crystal	symmetry	system	method	remark	result	measured
Ag₂AuSb	P6̄m2, hexagonal	-	PBEsol	-	calculated band gap 0.00 eV	-
NbNaS₂	P6₃/mmc, hexagonal	under biaxial strain of -1.5% in the (112̄0) plane	PBEsol	-	energy relative to the unstrained cell 4.410 meV/atom; mean in-plane stress, positive in tension -2.696 GPa	-
CaSb2O6	P-31m	on the lattice of PbSb2O6	PBE	-	static dielectric constant 13.7	-
L12 NiFe₃	-	-	WC	-	density of states within about 0.2 eV of the Fermi level 1.428 states/eV per atom; mean Fermi velocity 2.568 10⁵ m/s; spin polarisation near the Fermi level 22.09 %; largest spin moment on one atom 1.769 μB	-
EuGeN₂	Cmce, orthorhombic	-	PBE+U	-	largest spin moment on one atom 6.730 μB	-
Cs₆OI₄	R3̄c, rhombohedral	-	MACE-MPA-0 (machine-learned potential)	without LO-TO splitting	highest zone-center phonon frequency 191 cm⁻¹	-
Ag	Fm-3m	-	LDA	-	bulk modulus 139 GPa	bulk modulus = 100 GPa (approximate value)
Al₃NiCoAg	P3m1, trigonal	-	PET-OMat-S (machine-learned potential)	-	lowest optical phonon at the zone centre (negative if imaginary) 107.8 cm⁻¹	-
Al₆VY	Cmcm, orthorhombic	Amm2 chemical order, 100% hetero-pairs	r²SCAN	doubtful: it includes the strain energy of another functional's geometry	energy relative to the I4mm order 64.89 meV/atom	-
beta-carborundum	-	at p = 6 GPa	PBE	without LO-TO splitting	highest zone-center phonon frequency 798 cm⁻¹	SiC (3C (zinc blende), F-43m) at ambient pressure: highest zone-centre phonon = 797.5 cm⁻¹ (292 K, FTIR reflectance)
GaIn₆Sb₇	R3m, rhombohedral	under biaxial strain of +0.8% in the (0001) plane	PBE	doubtful	density of states within about 0.4 eV of the Fermi level 0.061 states/eV per atom	-
cubic barium metastannate	Pm3̄m, cubic	-	PBE	-	volume 14.6 Å³ per atom	volume = 13.87 Å³/atom (diffraction)
high quartz (silicon(IV) oxide)	-	under uniaxial strain of -1.5% in the [0001] direction	LDA	-	volume 13.4 Å³ per atom	unstrained SiO2 (P6222): volume = 13.23 Å³/atom (diffraction)
AlRuNb₄C₂	P3̄m1, trigonal	-	r²SCAN	-	lattice constant a 3.087 Å; lattice constant c 27.48 Å; density 7.671 g/cm³; mean distance to the nearest neighbour 2.337 Å; shortest distance from C to its first shell of neighbours 2.179 Å; longest distance from C to its first shell of neighbours 2.184 Å	-
scandium orthotantalate	I4̄m2, tetragonal	under uniaxial strain of -1.5% in the [100] direction	AM05	-	hole mass (harmonic mean over directions) 1.829 m_e; energy relative to the unstrained cell 2.883 meV/atom; uniaxial stress, positive in tension -4.644 GPa	-
Ba2SrCo3O6	P6322	-	PBE+U	-	formation energy -2.02 eV per atom	-